Sr<sub>2</sub>AuCu in R3m, no. 160 was studied in vdW-DF-cx, where its volume equals 31 Å³/atom. Within r2SCAN+D3(BJ), CaAcGaO<sub>4</sub> in I4mm, no. 107 (constrained to the SrAcGaO<sub>4</sub> lattice) is found to have a lowest optical phonon at the zone centre (negative if imaginary) of 75.17 cm⁻¹, a mean electronic relative permittivity of 4.066, a long-wavelength refractive index (mean over directions) of 2.017 and a birefringence (extraordinary less ordinary index) of 0.010. Within PET-OMat-S (machine-learned potential), Sc<sub>4</sub>Bi<sub>3</sub>SbSe<sub>4</sub> in I4mm, no. 107 is found to have a transverse speed of sound in a polycrystal of 2.037 km/s and an elastic Debye temperature of 229.2 K. C38-type manganese aluminum germanide was studied in HSEsol, where its calculated band gap equals 0.0 eV. Experimentally, MnAlGe (P4/nmm) has a band gap of 0 eV (metallic, no gap). VCr<sub>3</sub>B<sub>2</sub> in Fmm2, no. 42 (under uniaxial strain of +1.6% in the [001] direction, other dimensions fixed) was studied in HSE06, where its density of states within about 0.2 eV of the Fermi level equals 0.479 states/eV per atom, its energy relative to the unstrained cell equals 4.489 meV/atom and its uniaxial stress, positive in tension equals 9.093 GPa. MgZn<sub>2</sub>S<sub>3</sub> in P6<sub>3</sub>mc, no. 186 was studied in DD-PBE0, where its calculated band gap equals 4.0 eV. CaBi<sub>2</sub>O<sub>6</sub> in P-31m, no. 162 ((0001)-plane biaxial strain: +0.5%) was studied in PBEsol, where its energy relative to the unstrained cell equals 0.510 meV/atom and its mean in-plane stress, positive in tension equals 1.105 GPa. Within PBEsol, CaZnAuAl in Cmc21 is found to have a bulk modulus of 73 GPa. Within LDA, Sc<sub>2</sub>SSe<sub>2</sub> in Immm, no. 71 (at 1 GPa) is found to have a volume of 21 Å³/atom. LaTiO in P4/nmm, no. 129 was studied in r2SCAN, where its formation energy equals -2.0 eV/atom. AlBN<sub>2</sub> in P3m1, no. 156 ((0001)-plane biaxial strain: -1%) was studied in r2SCAN, where its volume equals 8 Å³/atom. HfTiPd in P4/nmm, no. 129 was studied in MACE-MPA-0 (machine-learned potential), where its bulk modulus equals 133 GPa. Within PBEsol, LaRh2Si2P in I4/mmm (remark: without LO-TO splitting) is found to have a highest zone-center phonon frequency of 475 cm-1. YPdAuAg in F222, no. 22 was studied in HSE06, where its calculated band gap equals 0.0 eV. Within PBEsol, In<sub>2</sub>GaAsSb<sub>2</sub> in P3m1, no. 156 is found to have a lowest optical phonon at the zone centre (negative if imaginary) of 24.04 cm⁻¹. ZrPtPdZn in F-43m, no. 216 was studied in PBEsol, where its formation energy equals -0.8 eV/atom.